{"formula": "SrCa2SSe2", "sg": "Immm, orthorhombic", "xc": "DFT-LDA", "remark": "without LO-TO splitting", "highest zone-center phonon frequency [cm⁻¹]": 235}
{"formula": "ScGe2GaSe5", "sg": "P3m1, trigonal", "xc": "r2SCAN+rVV10", "density [g/cm³]": 5.152, "mean distance to the nearest neighbour [Å]": 2.585, "lattice constant a [Å]": 3.765, "lattice constant c [Å]": 17.19, "mean distance from the Ga site to its 6 nearest neighbours [Å]": 2.669}
{"formula": "Au2HgGeTe4", "sg": "I-42m", "xc": "TPSS", "remark": "doubtful: it includes the strain energy of another functional's geometry", "formation energy [eV per atom]": 0.0}
{"formula": "Mg4MnSe2Te3", "sg": "Imm2, orthorhombic", "xc": "DFT (PBEsol)", "remark": "not the ground state", "bulk modulus [GPa]": 42}
{"formula": "ZrHf2S2Se4", "sg": "C2, monoclinic", "xc": "HSE06 hybrid DFT", "calculated band gap [eV]": 1.2}
{"formula": "Nb3WO6", "sg": "R3, rhombohedral", "xc": "DFT (PBEsol)", "density of states within about 0.4 eV of the Fermi level [states/eV per atom]": 0.614}
{"formula": "ordered ZnS0.5Se0.25Te0.25", "sg": "Pm, monoclinic", "case": "-0.8% uniaxial strain parallel to [100]", "xc": "PET-MAD-S 1.6+D3(BJ) (machine-learned potential)", "volume [Å³ per atom]": 22}
{"formula": "ordered KGa0.5In0.5O2", "sg": "P2/m, monoclinic", "xc": "HSE06 hybrid DFT", "calculated band gap [eV]": 4.0}
{"formula": "ordered Sn0.25Ge1.75Pb", "sg": "P3m1, trigonal", "xc": "DFT (PBEsol)", "elastic constant C44 [GPa]": 17.47, "Poisson's ratio (Hill average)": 0.317, "longitudinal speed of sound in a polycrystal [km/s]": 3.219, "transverse speed of sound in a polycrystal [km/s]": 1.666, "elastic Debye temperature [K]": 179.9}
{"formula": "BiSb3S4O4", "sg": "Amm2", "xc": "r2SCAN meta-GGA", "density [g/cm³]": 5.937, "mean distance to the nearest neighbour [Å]": 2.185, "lattice constant a [Å]": 5.442, "lattice constant b [Å]": 5.444, "lattice constant c [Å]": 14.47, "mean distance from Bi to its 4 nearest neighbours [Å]": 2.417}
{"formula": "Ge2BiSbSe5", "sg": "Cm, monoclinic", "xc": "PET-MAD-S 1.6 (machine-learned potential)", "remark": "without LO-TO splitting", "highest zone-center phonon frequency [cm⁻¹]": 204}
{"formula": "SrY2Al9", "sg": "R-3m, rhombohedral", "xc": "DFT-LDA", "density of states within about 0.4 eV of the Fermi level [states/eV per atom]": 0.460}
{"formula": "ordered Ge0.75Si0.25", "sg": "Pmma, orthorhombic", "xc": "r2SCAN meta-GGA", "lattice constant a [Å]": 3.970, "lattice constant b [Å]": 3.970, "lattice constant c [Å]": 11.19, "density [g/cm³]": 4.633, "mean distance to the nearest neighbour [Å]": 2.418, "shortest distance from Si to its first shell of neighbours [Å]": 2.409}
{"formula": "orthorhombic BaSi2", "sg": "Pnma", "case": "-1.6% biaxial strain in the (010) plane", "xc": "SG4", "calculated band gap [eV]": 0.5, "measured": "unstrained BaSi2 (orthorhombic BaSi2 type, Pnma): band gap = 1.3 eV (300 K, indirect)"}
{"formula": "Au3Zn", "sg": "P4/mmm, tetragonal", "xc": "BEEF-vdW", "volume [Å³ per atom]": 18, "measured": "Au3Zn (Cmce): volume = 16.26 Å³/atom (diffraction)"}
{"formula": "NiAuTe", "sg": "F-43m, cubic", "xc": "r2SCAN meta-GGA", "formation energy [eV per atom]": 0.0}
{"formula": "MgHf2Pd3", "sg": "P4/mmm, tetragonal", "xc": "HSE06 hybrid DFT", "density of states within about 0.2 eV of the Fermi level [states/eV per atom]": 0.486}
{"formula": "TiTaGe", "sg": "Pmmn, orthorhombic", "xc": "HSE06 hybrid DFT", "density of states within about 0.2 eV of the Fermi level [states/eV per atom]": 0.464}
{"formula": "indium arsenate (InAsO4)", "sg": "I-4, tetragonal", "xc": "DFT (PBEsol)", "remark": "without LO-TO splitting", "highest zone-center phonon frequency [cm⁻¹]": 846}
{"formula": "LiYS2", "sg": "R3m, rhombohedral", "xc": "rSCAN", "remark": "doubtful: it includes the strain energy of another functional's geometry", "formation energy [eV per atom]": -2.1}
{"formula": "Cu2HgPbSe4", "sg": "I-42m, tetragonal", "xc": "r2SCAN meta-GGA", "formation energy [eV per atom]": -0.3}
{"formula": "ordered Sr0.5Ca0.5N2", "sg": "C2, monoclinic", "case": "-1% uniaxial strain parallel to [010]", "xc": "MACE-MPA-0 (machine-learned potential)", "energy relative to the unstrained cell [meV/atom]": 0.220, "uniaxial stress, positive in tension [GPa]": -0.468}
{"formula": "Ti3Ir", "sg": "Fm-3m, cubic", "xc": "r2SCAN meta-GGA", "remark": "doubtful: the cells may be in different spin or electronic states, so their differences needn't come from the stated change", "density of states within about 0.2 eV of the Fermi level [states/eV per atom]": 1.478, "mean Fermi velocity [10⁵ m/s]": 3.110}
{"formula": "Ba2Sr2Bi2O", "sg": "I4/mmm", "xc": "MACE-MPA-0 (machine-learned potential)", "bulk modulus [GPa]": 35}
{"formula": "Ag2SnSe2Te", "sg": "Cmc21, orthorhombic", "xc": "HSE06 hybrid DFT", "hole mass (harmonic mean over directions) [m_e]": 0.224}
{"formula": "Sc4Te3SeS3", "sg": "C2, monoclinic", "xc": "DFT (PBEsol)", "remark": "without LO-TO splitting", "highest zone-center phonon frequency [cm⁻¹]": 333}
{"formula": "ordered AlP0.75Sb0.25", "sg": "R3m, rhombohedral", "case": "+2.4% [0001] uniaxial strain, lateral dimensions fixed", "xc": "r2SCAN meta-GGA", "calculated band gap [eV]": 0.3}
{"formula": "ordered AuTlI1.5Br2.5", "sg": "P1, triclinic", "case": "-1.5% (001) biaxial strain", "xc": "DD-r2SCANH", "calculated smallest direct gap [eV]": 1.471}
{"formula": "Ga4C3", "sg": "R-3m, rhombohedral", "case": "(0001) in-plane biaxial strain of +1.6%, no out-of-plane cell relaxation", "xc": "r2SCAN meta-GGA", "lowest optical phonon at the zone centre (negative if imaginary) [cm⁻¹]": 95.71}
{"formula": "V2Co3", "sg": "I4/mmm, tetragonal", "case": "at p = 4 GPa", "xc": "DFT (PBEsol)", "lowest optical phonon at the zone centre (negative if imaginary) [cm⁻¹]": 104.2}
{"formula": "VMg3Se4", "sg": "P-43m, cubic", "xc": "r2SCAN meta-GGA", "remark": "doubtful: the run may have ended in a false, metastable or unconverged electronic or spin state; without LO-TO splitting", "highest zone-center phonon frequency [cm⁻¹]": 370}
{"formula": "manganese aluminum boride MAB phase", "xc": "LAK", "net magnetic moment [μB per atom]": 0.9}